First-principles data

crystal, symmetry, case, lab value, theory, remark, result
Sc2AgP2O, C2/m, -, -, GGA-PBEsol, -, incompressibility 105 GPa
RbCdYF6, P312, -, -, PET-MAD-S 1.6 (machine-learned potential), without LO-TO splitting, ω_max(Γ) 450 cm-1
VFeB2, Amm2, at 10 GPa, -, HSE06, doubtful, cell volume per atom 8 A^3/atom
ScGa2AlN4, I-4, on the lattice of ScIn2AlN4, -, GGA-PBEsol, -, mean NN distance 2.038 Å; avg. NN distance at the Ga site (4 neighbors) 2.068 Å
MgCdHgZnS4, Pm, -, -, BEEF-vdW, -, heat of formation -0.8 eV per atom
VCrIr3Mn3, P-6m2, -1% uniaxial strain parallel to [11-20], -, SevenNet-l3i5 (machine-learned potential), -, "strain energy per atom 0.524 meV per atom; uniaxial stress (+ tensile, − compressive) -1.371 GPa"
TiSnS3Se, Pm, -, -, SCAN, -, computed band gap E_g 0.0 eV
Rb3WO3F3, R3, -, -, CHGNet 0.3.0 (machine-learned potential), without LO-TO splitting, ω_max(Γ) 868 cm-1
SrMg3Cd2, P6/mmm, -, -, OFR2, -, computed band gap E_g 0.0 eV
In3GaP2Sb2, R3m, +1.2% biaxial strain in the (0001) plane, -, SevenNet-0 (machine-learned potential), without LO-TO splitting, ω_max(Γ) 337 cm-1
GaGeO3, P-31m, -, -, SevenNet-0 (machine-learned potential), -, heat of formation -1.6 eV per atom
platinum digermanide (PtGe2), Pnnm, "biaxial ε_∥ = +2%, (001) plane", -, GGA-PBEsol, -, lowest optical-branch frequency at the BZ center (negative for an imaginary mode) 73.53 cm-1
In2Ga2S5Se, C2, -3% uniaxial strain parallel to [100], -, r²SCAN, -, computed minimum vertical band gap 0.721 eV
Hf2Si3C5, I-4m2, -, -, HSE06, doubtful, computed minimum vertical band gap 0.542 eV
RbHBrI, Pm, in the unit cell of CsHBrI, -, DD-RSH-CAM, -, computed minimum vertical band gap 6.460 eV
InGa2AlAs4, Pmm2, "biaxial ε_∥ = -1.6%, (001) plane", -, PET-OMAD-S (machine-learned potential), without LO-TO splitting, ω_max(Γ) 369 cm-1
YCuSSe, Cmm2, -, -, evGW0@PBEsol, -, computed band gap E_g 1.8 eV
zinc-blende cadmium sulfide, -, -, volume 24.81 Å³/atom (diffraction), r²SCAN, -, cell volume per atom 26 A^3/atom
La2RuPd, P4/mmm, -, -, r²SCAN, -, "DOS within ~0.2 eV of E_F 0.286 states/eV per atom; isotropically averaged Drude plasma energy 3.300 eV; Drude ħω_p (ab-plane component) 3.225 eV; Drude plasma energy ħω_p along the c axis 3.446 eV; ρ × λ (directional average) 30.02 10⁻¹⁶ Ω m²; bulk resistivity × MFP, basal plane 31.61 10⁻¹⁶ Ω m²"
Zn4P2IBr, I-4, -, -, PET-OMAD-S (machine-learned potential), -, lowest optical-branch frequency at the BZ center (negative for an imaginary mode) 42.14 cm-1
SrPtCuZn, R3m, +1.6% uniaxial strain parallel to [1-100], -, PET-OMat-S (machine-learned potential), -, cell volume per atom 22 A^3/atom
Ga2AlP3, P3m1, -, -, PBEsol on HSE06 bands+SOC, -, basal-plane hole mobility at room temperature 206.7 cm²/(V s); μ_h along c at room temperature 144.4 cm²/(V s); average hole mobility in the strained plane at room temperature 206.7 cm²/(V s); 300 K hole mobility in the direction normal to the strained plane 144.4 cm²/(V s)
ordered Mg0.75Zn0.25O, P3m1, -, -, GGA-PBEsol, -, lowest optical-branch frequency at the BZ center (negative for an imaginary mode) 92.11 cm-1; orientation-averaged phonon thermal conductivity at room temperature 37.98 W/m-K; lattice contribution to the thermal conductivity normal to the c axis at room temperature 47.20 W/m-K; c-axis lattice thermal conductivity at room temperature 19.53 W/m-K; isotropic average of the lattice thermal conductivity tensor at room temperature in the absence of isotopic disorder 41.20 W/m-K
Zr4CN, I-4m2, -, -, WC, -, DOS within ~0.2 eV of E_F 0.567 states/eV per atom